Calculated properties

According to GGA-PBE, Ni2GeSi (Pmn2_1) (+2% [100] uniaxial strain) has an atomic volume of 13.0 Å³ per atom.
According to rev-vdW-DF2, PtNi3Si8 (Cmmm) has a density of states N(E) averaged over approximately EF ± 0.4 eV of 0.297 states/eV per atom.
At the DFT-LDA level, GaAl4As5 (Imm2) (+1% axial strain along [001] at fixed cross-section) (remark: without LO-TO splitting) shows a highest Γ-point phonon frequency of 363 cm-1.
According to r²SCAN, RhCo2Ag (P3m1) (remark: doubtful: it includes the strain energy of another functional's geometry) has an E_form of 0.18 eV/atom.
According to GGA-PBE, WMoGe2Si2 (Cm) (-1% biaxial strain in the (010) plane) has an atomic volume of 14.3 Å³ per atom.
According to GGA-PBEsol, TiSiO4 (I-4) has an atomic volume of 20.6 Å³ per atom.
At the PET-OMat-S (machine-learned potential) level, Fe3Li (Pm-3m) shows an incompressibility of 89 GPa.
At the PW91 level, HfWCN (P3m1) (+1.5% [0001] uniaxial strain) shows a density of states N(E) averaged over approximately EF ± 0.2 eV of 0.381 states/eV per atom and an average vF of 3.579 10⁵ m/s.
At the GLLB-SC level, MgCdZnO3 (P3m1) (+0.75% uniaxial strain along [1-100]) shows a calculated energy band gap of 2.51 eV.
According to GGA-PBEsol, WRe (Cmmm) ((100) in-plane biaxial strain of -1%) has an a of 3.151 angstrom, a b of 4.391 angstrom, a c of 4.351 angstrom, a density of 20.41 g/cm3, a nearest-neighbor distance averaged over all atoms of 2.686 angstrom and a shortest W nearest-neighbour distance of 2.686 angstrom.
As measured, C (Fd-3m) has a volume of 5.67 Å³/atom (diffraction). At the r²SCAN+D3(BJ) level, cubic diamond (C) shows an atomic volume of 5.6 Å³ per atom.
According to GGA-PBE, Ag2CuIn (P3m1) (at 5 GPa) has a calculated energy band gap of 0.00 eV.
At the EAM (force field) level, Co2Pt2PdNi (C2/m) (remark: without LO-TO splitting) shows a highest Γ-point phonon frequency of 257 cm-1.
According to GGA-PBEsol, Sr2PdAu3Ge4 (I2_12_12_1) has a density of states N(E) averaged over approximately EF ± 0.4 eV of 0.395 states/eV per atom and a relative energy vs. C222 ordering of 1.553 meV atom⁻¹.
At the GGA-PBE level, γ′-Fe4C (Pm-3m) shows an E_form of 0.09 eV/atom.
According to DFT-LDA, RuWCN (Pmn2_1) has a density of 13.02 g/cm3, a nearest-neighbor distance averaged over all atoms of 2.038 angstrom, an a of 2.869 angstrom, a b of 5.672 angstrom, a c of 4.875 angstrom and an average Ru-site bond length (6 nearest neighbors) of 2.203 angstrom.
At the PBE+D3(BJ) level, W4S5Se3 (Cm) (Cm order with 35% unlike pairs) shows an atomic volume of 18.3 Å³ per atom.
According to PET-OMAD-S (machine-learned potential), Ni2Si (Pnma) (-0.5% [001] uniaxial strain) has an energy relative to the unstrained structure of 0.222 meV atom⁻¹ and a σ_uniaxial (tensile > 0) of -1.340 GPa.
At the GGA-PBE level, CaMnSe3 (I4/m) (+1.5% (110) biaxial strain, out-of-plane dimension fixed) (remark: not the ground state; doubtful: the cell's symmetry or starting geometry may have kept it from a lower structure) shows a net spin moment of 0.01 μB per atom.
According to GGA-PBE, SnSi7C8 (R3m) (-1.5% axial strain along [0001] at fixed cross-section) (remark: doubtful: the gap is so narrow that the bands may be inverted) has a CBM effective mass of 0.31 m_0.
At the GGA-PBE level, CoNiSi2 (Pmc2_1) (+3% (010) biaxial strain, out-of-plane dimension fixed) shows a nearest-neighbor distance averaged over all atoms of 2.315 angstrom, a shortest Si nearest-neighbour distance of 2.300 angstrom and a longest Si–neighbour distance in the first coordination sphere of 2.702 angstrom.
According to BLYP, a nanosheet of BiSbS3 (in-plane εxx = εyy = +1.6%) has an E_vac − E_CBM of 4.89 eV.
According to MACE-MPA-0 (machine-learned potential), HfTiO4 (P2/c) has an atomic volume of 11.3 Å³ per atom.
At the GGA-PBEsol level, Pb2BiVO6 (P4/mmm) (remark: not the ground state) shows an a of 4.159 angstrom, a c of 8.118 angstrom, a density of 9.108 g/cm3 and a nearest-neighbor distance averaged over all atoms of 2.118 angstrom.